PBE run on SrPdSb (Pnma) finished: net magnetization = 0.00 μB/atom
HSE06 run on WSb2O6 (Pc) finished: net magnetization = 0.00 μB/atom
r2SCAN+U run on SrMn(PO4)2 (C2/m) finished: net magnetization = 0.00 μB/atom
HSE06 run on AgCuIn2S4 (I-4) finished: net magnetization = 0.00 μB/atom
r2SCAN run on YZrNS2 (Fddd) finished: net magnetization = 0.00 μB/atom
r2SCAN+U+rVV10 run on KMn2Cl6 (I-42m) finished: net magnetization = 1.00 μB/atom
r2SCAN run on Lu2Mg2Co15 (R-3m) finished: net magnetization = 1.24 μB/atom
r2SCAN+U+rVV10 run on ZnCo2MnO4 (Pmn21) finished: net magnetization = 0.12 μB/atom
r2SCAN+rVV10 run on BeCN2 (Cm) finished: net magnetization = 0.00 μB/atom
r2SCAN run on Mn3Ru3BAs2 (P-62m) finished: net magnetization = 0.00 μB/atom
r2SCAN run on BaLaCoO4 (Cmmm) (remark: the magnetic order is undecided) finished: net magnetization = 0.00 μB/atom
r2SCAN+rVV10 run on Li2HfS3 (C2/m) finished: net magnetization = 0.00 μB/atom
HSE06+D3 run on SbSeBr (Pnma) finished: net magnetization = 0.00 μB/atom
r2SCAN run on Cu2ZnTiSe4 (I-42m) finished: net magnetization = 0.00 μB/atom
r2SCAN+U run on NaCoFeO3 (Cc) finished: net magnetization = 0.00 μB/atom
r2SCAN run on NaGeB3 (Cm) finished: net magnetization = 0.00 μB/atom
r2SCAN run on LaCrGe3 (P63/mmc) finished: net magnetization = 0.00 μB/atom [measured: saturation moment per atom = 0.24 μB (hexagonal, magnetization)]
PBE run on colquiriite-type LiCaGaF6 finished: net magnetization = 0.00 μB/atom
r2SCAN+D4 run on BiSb2S2 (C2/m) finished: net magnetization = 0.00 μB/atom
r2SCAN+rVV10 run on HgPt2I6 (P-1) finished: net magnetization = 0.00 μB/atom
r2SCAN+rVV10 run on InTeI (P3m1) finished: net magnetization = 0.00 μB/atom
HSE06 run on Cs2NbSBr5 (I4mm) finished: net magnetization = 0.00 μB/atom
r2SCANh run on La2TiO2N2 (I4/mmm) finished: net magnetization = 0.00 μB/atom
r2SCAN run on Sr3Bi2Fe2O9 (Fmm2) finished: net magnetization = 0.01 μB/atom
r2SCAN+U run on V2ReO6 (P42/mnm) finished: net magnetization = 0.56 μB/atom
r2SCAN+D4 run on GaI3 (I-42m) finished: net magnetization = 0.00 μB/atom
r2SCAN+rVV10 run on InSnGeTe (R-3m) finished: net magnetization = 0.00 μB/atom
r2SCAN run on Tb2Pd7Au7 (P-42m) (remark: 4f moments left out) finished: net magnetization = 0.00 μB/atom
r2SCAN+rVV10 run on CaMg2N2 (P-3m1) finished: net magnetization = 0.00 μB/atom
PBEsol run on BiNi5Te3 (Fm-3m) finished: net magnetization = 0.00 μB/atom
r2SCAN+rVV10 run on Ca6PtI10 (P-1) finished: net magnetization = 0.00 μB/atom
r2SCAN+rVV10 run on TlAgCdSe2 (Pnma) finished: net magnetization = 0.00 μB/atom